Simulation summary

According to PBEsol, Tl3CuAs2Se2 (space group P-4m2) has an elastic stiffness c44 of 25.00 GPa, a Hill-averaged Poisson ratio of 0.339, an aggregate compressional wave velocity VP of 3.183 km s⁻¹, a transverse wave speed cT in a polycrystalline solid of 1.572 km s⁻¹ and a Debye temperature (elastic) of 173.7 K.
At the PBEsol level, In3Ga2As2Bi3 (space group R3m) shows an elastic stiffness c44 of 17.20 GPa, a Hill-averaged Poisson ratio of 0.317, an aggregate compressional wave velocity VP of 3.224 km s⁻¹, a transverse wave speed cT in a polycrystalline solid of 1.669 km s⁻¹ and a Debye temperature (elastic) of 176.2 K.
According to PET-OMat-S (machine-learned potential), Cu2HfSc (space group I4/mmm) has an elastic stiffness c44 of 53.53 GPa, a Hill-averaged Poisson ratio of 0.327, an aggregate compressional wave velocity VP of 4.378 km s⁻¹, a transverse wave speed cT in a polycrystalline solid of 2.222 km s⁻¹ and a Debye temperature (elastic) of 288.3 K.
At the MACE-MPA-0+D3(BJ) (machine-learned potential) level, TaNa7O6 (space group R3) shows an elastic stiffness c44 of 43.17 GPa and a Hill-averaged Poisson ratio of 0.341.
At the MACE-MPA-0 (machine-learned potential) level, LuSbS (space group I4/mmm) shows an elastic stiffness c44 of 19.97 GPa, a Hill-averaged Poisson ratio of 0.280, an aggregate compressional wave velocity VP of 3.687 km s⁻¹, a transverse wave speed cT in a polycrystalline solid of 2.037 km s⁻¹ and a Debye temperature (elastic) of 236.6 K.
At the SevenNet-l3i5 (machine-learned potential) level, InGa4P3Sb2 (space group R3m) shows an elastic stiffness c44 of 25.38 GPa, a Hill-averaged Poisson ratio of 0.282, a Vickers hardness (empirical model) of 4.266 GPa, an aggregate compressional wave velocity VP of 4.387 km s⁻¹, a transverse wave speed cT in a polycrystalline solid of 2.419 km s⁻¹ and a Debye temperature (elastic) of 274.1 K.
At the PBEsol level, Al4GeAs2Se (space group I-42m) shows an elastic stiffness c44 of 45.02 GPa, an ω_max(Γ) of the simulation cell of 377.9 1/cm, a Hill-averaged Poisson ratio of 0.274, an aggregate compressional wave velocity VP of 5.548 km s⁻¹, a transverse wave speed cT in a polycrystalline solid of 3.096 km s⁻¹ and a Debye temperature (elastic) of 359.7 K.
According to PET-MAD-S 1.6 (machine-learned potential), TiMoAl (space group P63/mmc) has an elastic stiffness c44 of 43.64 GPa, a Hill-averaged Poisson ratio of 0.294, an aggregate compressional wave velocity VP of 6.442 km s⁻¹, a transverse wave speed cT in a polycrystalline solid of 3.481 km s⁻¹ and a Debye temperature (elastic) of 462.9 K.
According to PET-OMat-S (machine-learned potential), Mg2Cu3Ni (space group P-3m1) has an elastic stiffness c44 of 32.17 GPa, a Hill-averaged Poisson ratio of 0.384, an aggregate compressional wave velocity VP of 4.424 km s⁻¹, a transverse wave speed cT in a polycrystalline solid of 1.923 km s⁻¹ and a Debye temperature (elastic) of 268.2 K.
At the PET-OMAD-S (machine-learned potential) level, AlSc4YN6 (space group P-3m1) shows an elastic stiffness c44 of 133.7 GPa, a Hill-averaged Poisson ratio of 0.214, an aggregate compressional wave velocity VP of 9.011 km s⁻¹, a transverse wave speed cT in a polycrystalline solid of 5.434 km s⁻¹ and a Debye temperature (elastic) of 800.1 K.
At the PET-OMat-S+D3(BJ) (machine-learned potential) level, AsTeBr (space group P6_3mc) shows an elastic stiffness c44 of 12.40 GPa and a Hill-averaged Poisson ratio of 0.230.
At the SevenNet-l3i5 (machine-learned potential) level, SnGaMg6 (space group P4/mmm) shows an elastic stiffness c44 of 6.68 GPa, a Hill-averaged Poisson ratio of 0.407, an aggregate compressional wave velocity VP of 4.095 km s⁻¹, a transverse wave speed cT in a polycrystalline solid of 1.619 km s⁻¹ and a Debye temperature (elastic) of 195.8 K.
According to PET-OMAD-S (machine-learned potential), NaSr2CsCl6 (space group R3) has an elastic stiffness c44 of 9.48 GPa, a Hill-averaged Poisson ratio of 0.342, an aggregate compressional wave velocity VP of 3.294 km s⁻¹, a transverse wave speed cT in a polycrystalline solid of 1.614 km s⁻¹ and a Debye temperature (elastic) of 169.6 K.
At the PET-OMAD-S (machine-learned potential) level, ScRhH6 (space group R-3m) shows an elastic stiffness c44 of 32.12 GPa, a Hill-averaged Poisson ratio of 0.214, an aggregate compressional wave velocity VP of 6.154 km s⁻¹, a transverse wave speed cT in a polycrystalline solid of 3.714 km s⁻¹ and a Debye temperature (elastic) of 635.5 K.
According to PET-OMAD-S (machine-learned potential), Al2Ga3N3As2 (space group R3m) has an elastic stiffness c44 of 46.95 GPa, a Hill-averaged Poisson ratio of 0.322, a Vickers hardness (empirical model) of 6.644 GPa, an aggregate compressional wave velocity VP of 5.773 km s⁻¹, a transverse wave speed cT in a polycrystalline solid of 2.961 km s⁻¹ and a Debye temperature (elastic) of 399.9 K.
According to PET-OMat-S (machine-learned potential), Ga4InAsSb4 (space group R3m) has an elastic stiffness c44 of 23.65 GPa, a Hill-averaged Poisson ratio of 0.254, a Vickers hardness (empirical model) of 3.885 GPa, an aggregate compressional wave velocity VP of 3.845 km s⁻¹, a transverse wave speed cT in a polycrystalline solid of 2.207 km s⁻¹ and a Debye temperature (elastic) of 234.8 K.
According to PET-OMAD-S (machine-learned potential), Ca2PtSn (space group P4/mmm) has an elastic stiffness c44 of 36.24 GPa, a Hill-averaged Poisson ratio of 0.258, an aggregate compressional wave velocity VP of 3.574 km s⁻¹, a transverse wave speed cT in a polycrystalline solid of 2.043 km s⁻¹ and a Debye temperature (elastic) of 236.1 K.
At the PET-MAD-S 1.6 (machine-learned potential) level, Cd4ZnSTe4 (space group R3m) shows an elastic stiffness c44 of 12.77 GPa, a Hill-averaged Poisson ratio of 0.338, an aggregate compressional wave velocity VP of 3.370 km s⁻¹, a transverse wave speed cT in a polycrystalline solid of 1.667 km s⁻¹ and a Debye temperature (elastic) of 175.9 K.
According to MACE-MPA-0 (machine-learned potential), YTi2 (space group R-3m) has an elastic stiffness c44 of 21.71 GPa, a Hill-averaged Poisson ratio of 0.334, an aggregate compressional wave velocity VP of 4.529 km s⁻¹, a transverse wave speed cT in a polycrystalline solid of 2.262 km s⁻¹ and a Debye temperature (elastic) of 273.2 K.
At the PET-OMAD-S (machine-learned potential) level, ScYCSe (space group P-6m2) shows an elastic stiffness c44 of 83.39 GPa, a Hill-averaged Poisson ratio of 0.210, an aggregate compressional wave velocity VP of 6.264 km s⁻¹, a transverse wave speed cT in a polycrystalline solid of 3.796 km s⁻¹ and a Debye temperature (elastic) of 479.0 K.
At the PET-OMat-S (machine-learned potential) level, Al6TiHf (space group P-6m2) shows an elastic stiffness c44 of 59.27 GPa, a Hill-averaged Poisson ratio of 0.261, an aggregate compressional wave velocity VP of 6.003 km s⁻¹, a transverse wave speed cT in a polycrystalline solid of 3.413 km s⁻¹ and a Debye temperature (elastic) of 442.9 K.
At the LDA level, MgHfNiZn (space group F-43m) shows an elastic stiffness c44 of 77.69 GPa, a Hill-averaged Poisson ratio of 0.308, an aggregate compressional wave velocity VP of 4.736 km s⁻¹, a transverse wave speed cT in a polycrystalline solid of 2.496 km s⁻¹ and a Debye temperature (elastic) of 337.3 K.
At the PBEsol level, CrSbF6 (space group R-3) shows an elastic stiffness c44 of 34.48 GPa, a Hill-averaged Poisson ratio of -0.006, an aggregate compressional wave velocity VP of 3.112 km s⁻¹, a transverse wave speed cT in a polycrystalline solid of 2.207 km s⁻¹ and a Debye temperature (elastic) of 288.0 K.
At the PET-OMat-S (machine-learned potential) level, In2Cu4TiSc (space group P4/mmm) shows an elastic stiffness c44 of 73.09 GPa, a Hill-averaged Poisson ratio of 0.308, an aggregate compressional wave velocity VP of 4.657 km s⁻¹, a transverse wave speed cT in a polycrystalline solid of 2.453 km s⁻¹ and a Debye temperature (elastic) of 325.2 K.
At the MACE-MPA-0 (machine-learned potential) level, Hf2In2N (space group R-3m) shows an elastic stiffness c44 of 42.54 GPa, a Hill-averaged Poisson ratio of 0.300, an aggregate compressional wave velocity VP of 4.136 km s⁻¹, a transverse wave speed cT in a polycrystalline solid of 2.211 km s⁻¹ and a Debye temperature (elastic) of 277.9 K.
According to PET-OMat-S (machine-learned potential), PdZnLa2O6 (space group R-3) has an elastic stiffness c44 of 49.84 GPa, a Hill-averaged Poisson ratio of 0.344, an aggregate compressional wave velocity VP of 5.456 km s⁻¹, a transverse wave speed cT in a polycrystalline solid of 2.661 km s⁻¹ and a Debye temperature (elastic) of 381.4 K.
At the SevenNet-l3i5 (machine-learned potential) level, Nb4InC2S (space group P-6m2) shows an elastic stiffness c44 of 57.36 GPa, a Hill-averaged Poisson ratio of 0.323, an aggregate compressional wave velocity VP of 5.616 km s⁻¹, a transverse wave speed cT in a polycrystalline solid of 2.871 km s⁻¹ and a Debye temperature (elastic) of 388.4 K.
At the PBEsol level, Ga3CuSb2Te2 (space group P-4m2) shows an elastic stiffness c44 of 36.44 GPa, a Hill-averaged Poisson ratio of 0.278, an aggregate compressional wave velocity VP of 3.959 km s⁻¹, a transverse wave speed cT in a polycrystalline solid of 2.196 km s⁻¹ and a Debye temperature (elastic) of 240.8 K.
At the PBEsol level, stannite-type SnZnCu2S4 shows an elastic stiffness c44 of 42.10 GPa, a Hill-averaged Poisson ratio of 0.330, an aggregate compressional wave velocity VP of 5.058 km s⁻¹, a transverse wave speed cT in a polycrystalline solid of 2.546 km s⁻¹ and a Debye temperature (elastic) of 316.1 K. Experiment gives SnZnCu2S4 (I-4) a Debye temperature of 294 K (polycrystal, calorimetric, relaxation calorimetry).
At the rVV10 level, TaNb2ZrS8 (space group P3m1) shows an elastic stiffness c44 of 4.44 GPa and a Hill-averaged Poisson ratio of 0.321.
According to PET-OMat-S+D3(BJ) (machine-learned potential), BeCd2Se3 (space group P3m1) has an elastic stiffness c44 of 16.50 GPa, a Hill-averaged Poisson ratio of 0.351, an aggregate compressional wave velocity VP of 3.842 km s⁻¹, a transverse wave speed cT in a polycrystalline solid of 1.841 km s⁻¹ and a Debye temperature (elastic) of 212.4 K.
According to SevenNet-l3i5 (machine-learned potential), Ti4Zn (space group I4/mmm) has an elastic stiffness c44 of 29.12 GPa, a Hill-averaged Poisson ratio of 0.438, an aggregate compressional wave velocity VP of 5.159 km s⁻¹, a transverse wave speed cT in a polycrystalline solid of 1.715 km s⁻¹ and a Debye temperature (elastic) of 227.1 K.